Simulation summary

Q: What does GGA-PBEsol give for Zr₂Ti₂O [P4/mmm, tetragonal] (+0.8% isotropic strain within the (110) plane)?
A: The reflectance (589 nm) is 61.54 %, the refractive index at a wavelength of 589 nm is 3.134, the 589 nm extinction coefficient is 3.937, the refractive index at a wavelength of 193 nm is 1.062 and the 193 nm extinction coefficient is 1.869.

Task: estimate the r²SCAN result for Sn3Sb [I-42d].
Answer: electronic density of states near the Fermi level (within about 0.2 eV) 0.447 states/eV per atom

Q: What does GGA-PBEsol give for Cu₃Ru₂ [R3̄m, rhombohedral]?
A: The theoretical bandgap is 0.00 eV.

Q: What does SCAN give for diiron nitride [P3̄m1, trigonal] (remark: doubtful: it includes the strain energy of another functional's geometry)?
A: The E_form is 0.06 eV per atom.
When Fe2N (Pbcn) is measured, the formation enthalpy is -0.1175 eV/atom (powder, 298 K, oxide-melt solution calorimetry).

Task: estimate the LDA result for SeO3 [Cmcm] (at 4 GPa) (remark: doubtful: it relaxed to a cell whose proportions differ from the given one's by over 8%).
Answer: mean atomic volume 13.8 Å³ per atom
In experiments on SeO3 (P-421c) at ambient pressure, the volume is 15.32 Å³/atom (diffraction).

Task: estimate the vdW-DF-cx result for Li2HCl [R-3m] (+2% biaxial strain in the (0001) plane).
Answer: theoretical smallest direct gap 4.035 eV

Q: What does HSE give for PtHfGe [Pnma, orthorhombic] (+1% isotropic strain within the (010) plane)?
A: The strain energy Es is 3.118 meV per atom and the direction-averaged in-plane stress σip (positive for tension) is 2.928 GPa.

Task: estimate the HISS result for silicon disulfide [C222₁, orthorhombic].
Answer: theoretical bandgap 4.24 eV

Task: estimate the GGA-PBEsol result for Zr2GeC MAX phase [P63/mmc].
Answer: mean atomic volume 16.1 Å³ per atom

Task: estimate the SevenNet-0 (machine-learned potential) result for Cr₄V₅ [I4/mmm, tetragonal].
Answer: stiffness matrix element C11 303.5 GPa, stiffness matrix element C12 176.9 GPa, stiffness matrix element C13 171.7 GPa, stiffness matrix element C33 280.2 GPa and stiffness matrix element C44 -36.65 GPa

Q: What does GGA-PBEsol give for rutile VO2 [P42/mnm]?
A: The stiffness matrix element C13 is 164.5 GPa, the stiffness matrix element C33 is 435.6 GPa, the stiffness matrix element C44 is 134.3 GPa, the maximum site-projected spin moment is 1.016 Bohr magnetons and the νH is 0.293.

Task: estimate the OFR2 result for AuCeOS [Cmme, orthorhombic] (remark: doubtful: the run may have ended in a false, metastable or unconverged electronic or spin state).
Answer: magnetization M 0.24 μB per atom

Task: estimate the PBEsol+DMFT result for Mg4MnSe4Te [I-4].
Answer: maximum PM-phase persistent d-shell moment 4.809 Bohr magnetons and largest equal-time local magnetic moment of any d shell 4.829 Bohr magnetons

Task: estimate the r²SCAN result for HgNi₆Mn [P4/mmm, tetragonal].
Answer: magnetization M 0.87 μB per atom

Q: What does r²SCAN give for Co2OS [I-42d] (remark: not the ground state; doubtful)?
A: The ρ_calc is 5.673 g/cm3, the mean nearest-neighbor separation is 1.932 Å, the unit-cell parameter a is 4.425 Å, the c lattice constant is 9.924 Å and the mean Co-site bond distance (CN = 2) is 1.854 Å.

Task: estimate the r²SCAN result for Ag₂Pd₅As [I4/mmm, tetragonal].
Answer: ρ_calc 10.91 g/cm3, mean nearest-neighbor separation 2.695 Å, unit-cell parameter a 4.249 Å, c lattice constant 13.87 Å and mean As-site bond distance (CN = 12) 2.771 Å